CdSn4Se5 in I4/mmm, tetragonal by DFT (PBEsol) (remark: without LO-TO splitting) -> top zone-centre optical mode 157 cm^-1
AlPSnS in P3m1 by r2SCAN+D3(BJ) -> me* 0.49 m0
C12H16Cl2AuN4O2 in P-1, triclinic, under biaxial strain of -1.6% in the (001) plane by r2SCAN+D3(BJ) -> atomic volume 9.8 Å3/atom
Sc5RuPd4 in P4/mmm by AM05 -> E_f -0.81 eV/atom
In2Ga2S3Se in R3m, rhombohedral by r2SCAN+D3(BJ) -> E_f -0.73 eV/atom
Sr4Sn3O10 in I4/mmm, +1.6% biaxial strain in the (100) plane by MACE-MPA-0 (machine-learned potential) -> strain energy 6.250 meV per atom, average in-plane stress (tensile positive) 4.172 GPa
A15 Ta3Au in Pm-3n, cubic, under biaxial strain of -3% in the (111) plane by EAM (force field) -> atomic volume 18.5 Å3/atom; vs experiment: unstrained Ta3Au (Pm-3n): volume = 17.78 Å³/atom (diffraction)
CoPt4 in I4/mmm, +1.6% biaxial strain in the (001) plane by DFT (PBEsol) (remark: doubtful) -> magnetocrystalline anisotropy energy (MAE, easy axis positive) 0.166 meV per atom, MCA energy density (+ easy axis, − easy plane) 1.850 MJ/m³, strain energy 7.433 meV per atom
Ba2LaTaO6 in R-3, rhombohedral, under biaxial strain of -1.5% in the (11-20) plane, other dimensions fixed by HSE06 hybrid DFT (remark: doubtful: the cells may differ in a second way, such as a distortion that only some of them made, so their differences needn't come from the stated change) -> me* 0.75 m0
C4F6 in R-3m by rVV10 -> atomic volume 13.3 Å3/atom
ordered Cs0.5Rb0.5O in C2/c, monoclinic, keeping the CsKO2 lattice by DFT (PBEsol) -> me* 0.93 m0
LaIn2BiSe4 in P2/m, monoclinic, under biaxial strain of -2.4% in the (010) plane by r2SCAN meta-GGA -> strain energy 8.156 meV per atom, average in-plane stress (tensile positive) -1.804 GPa
NaLiMgZrSe4 in P2/m, monoclinic, -0.5% [100] uniaxial strain by AK13 -> calculated VBM–CBM gap 1.17 eV
Ge4SSe2Te in I-4m2, tetragonal by PET-MAD-S 1.6 (machine-learned potential) (remark: without LO-TO splitting) -> top zone-centre optical mode 158 cm^-1
cubic CsPbBr3 in Pm-3m by DFT (PBEsol) -> unit cell dimension a 5.868 angstrom, ρ 4.766 g/cm3, ⟨dNN⟩ 3.177 angstrom; vs experiment: a = 5.874 Å (cubic perovskite); CsPbBr3 (orthorhombic, Pnma): density = 4.86 g/cm³
NbVMo4 in P21/m, monoclinic, under biaxial strain of +1.2% in the (001) plane by HSE06 hybrid DFT -> DOS within ~0.4 eV of EF 0.446 states/eV per atom, strain energy 5.295 meV per atom, average in-plane stress (tensile positive) 4.643 GPa
SrScS2 in P4/mmm, tetragonal by PET-OMat-S (machine-learned potential) -> atomic volume 22.6 Å3/atom
FeNiAg2 in P4mm, tetragonal, keeping the FeNiCu2 lattice by PBEsol+SOC -> DOS within ~0.2 eV of EF 0.628 states/eV per atom, largest on-site spin moment 2.273 μB, magnitude of the largest atomic orbital magnetic moment 0.047 μB
Sc4CoAu2Ga in R-3m, rhombohedral by DFT-LDA -> DOS within ~0.2 eV of EF 0.682 states/eV per atom
La4PdPt3Si4 in P1, triclinic, Cm-type ordering by r2SCAN-L (remark: doubtful: it includes the strain energy of another functional's geometry) -> relative energy vs. C2 ordering 0.381 meV per atom
ZrNbMo2Si2 in Pmn21, orthorhombic by HSE06 hybrid DFT -> DOS within ~0.4 eV of EF 0.454 states/eV per atom
MgAuBi in P63/mmc, hexagonal by HSE06 hybrid DFT -> E_f -0.10 eV/atom
SrO4 in C2/c, +2.4% shear strain between [100] and [010] by r2SCAN meta-GGA -> ⟨dNN⟩ 1.582 angstrom, shortest Sr–neighbor distance in the first coordination shell 2.562 angstrom, maximum first-shell bond length around strontium 2.976 angstrom
BaCd2P2 in P-3m1, +3% biaxial strain in the (11-20) plane by r2SCAN meta-GGA -> lowest zone-centre optic mode frequency (negative when imaginary) 64.78 cm^-1